First-principles data

Task: estimate the PBEsol result for γ-Si3N4 (space group Fd-3m) (+4.5% uniaxial strain along [111]).
Answer: volume per atom 9 Å³/atom
Experiment gives unstrained Si3N4 (P63/m) a volume of 10.40 Å³/atom (295 K, diffraction).

Q: What does BEEF-vdW give for Pd2AgZn (space group Fm-3m) (at 12 GPa)?
A: The volume per atom is 15 Å³/atom.

Q: What does MACE-MPA-0 (machine-learned potential) give for Ga2PSb (space group R3m) (+2.4% biaxial strain in the (0001) plane)?
A: The volume per atom is 26 Å³/atom.

Q: What does r2SCAN give for CaAu2Si2 (space group I4/mmm)?
A: The volume per atom is 19 Å³/atom.
Measurements on it find a volume of 18.70 Å³/atom (diffraction).

Task: estimate the PBEsol result for BeZn4S4Te (space group R3m).
Answer: volume per atom 20 Å³/atom

Task: estimate the PBEsol+D3(BJ)+U result for Mg5ZnO6 (space group P-4m2).
Answer: volume per atom 14 Å³/atom

Task: estimate the PET-OMat-S (machine-learned potential) result for Y4ScAl5 (space group P4/mmm).
Answer: volume per atom 23 Å³/atom

Task: estimate the r2SCAN+D3(BJ) result for InGaSSe (space group P3m1).
Answer: volume per atom 25 Å³/atom